AlBN₂ in P6̄m2 / PBE0 / computed Eg: 4.27 eV
cubic BTO in Pm3̄m, +1.6% biaxial strain in the (001) plane / r2SCANh / computed Eg: 2.86 eV [expt.: unstrained BaTiO3 (Pm-3m): band gap 3.41 eV (thermal gap from high-temperature equilibrium conductivity (above 600 C), conductivity minimum vs PO2)]
CuSe₈Tl₅ in P4̄2m / PBE0 / computed Eg: 0.83 eV
LiMgBO3 in C2/c / DFT-LDA / computed Eg: 4.90 eV
CdZnO2 in P3m1 / HSEsol / computed Eg: 1.36 eV
CaCdF₄ in P4/mmm, +1.6% biaxial strain in the (100) plane, other dimensions held / GW (G0W0 from PBEsol) / computed Eg: 6.79 eV
yttrium niobate in Cmmm, at 1.5 GPa / WC / computed Eg: 2.32 eV [expt.: YNbO4 (C2/c): optical gap 4.4 eV (at an unstated temperature, from Tauc plots of transmittance, on a single crystal)]
orthorhombic SnTi₃, +2% biaxial strain in the (010) plane / GGA-PBE / computed Eg: 0.00 eV
GaIn₃Se₄ in P3m1, +1% uniaxial strain along [0001] / PBE+D3(BJ) / computed Eg: 0.39 eV
CaO₆SnZr₂ in P4/mmm, on the lattice of PbSnZr2O6 / GGA-PBE / computed Eg: 2.57 eV
Pd3AgCu2Sn2 in Pm, -0.8% biaxial strain in the (001) plane / GGA-PBE / computed Eg: 0.00 eV
Hf₂S₈TiZr in P4̄2m, at 2.5 GPa / HSE / computed Eg: 1.49 eV
O₄PbRu in Cmmm, at 4 GPa / DFT-LDA / computed Eg: 0.00 eV
GeNi₄Si₃Ti₄ in Pm, at 8 GPa / GGA-PBEsol / computed Eg: 0.00 eV
Na₂O₃Ti in C2/c / r2SCAN0 / computed Eg: 6.11 eV
InAlPAs in P3m1 / DFT-LDA / computed Eg: 0.58 eV
PtSe₄Sn in P2/m / LDA (VWN) / computed Eg: 0.26 eV
Hf₂N₅Nb₂Zr in Immm, +0.75% biaxial strain in the (001) plane / GGA-PBE / computed Eg: 0.00 eV
Fe₂SiSn in P6̄m2 / r²SCAN / computed Eg: 0.00 eV
Ba2TaSnO6 in P4/mmm, +4.5% biaxial strain in the (001) plane, other dimensions held / r2SCAN+SOC / computed Eg: 0.00 eV
manganese dioxide in P4₂nm, +1% uniaxial strain along [110] / PBE0 / computed Eg: 2.98 eV [expt.: unstrained MnO2 (β): band gap 0.26 eV (thermal gap from intrinsic conduction, intrinsic conductivity vs temperature)]
Al₂PSb in R3m, +1.6% biaxial strain in the (0001) plane / HSE / computed Eg: 1.03 eV
CuSnO3 in R32 / HSE06+D3(BJ) / computed Eg: 0.00 eV
A-type gadolinia, -1.5% uniaxial strain along [1-100] / GGA-PBEsol / computed Eg: 2.98 eV [expt.: unstrained Gd2O3 (Ia-3): band gap 5.3 eV (approximate)]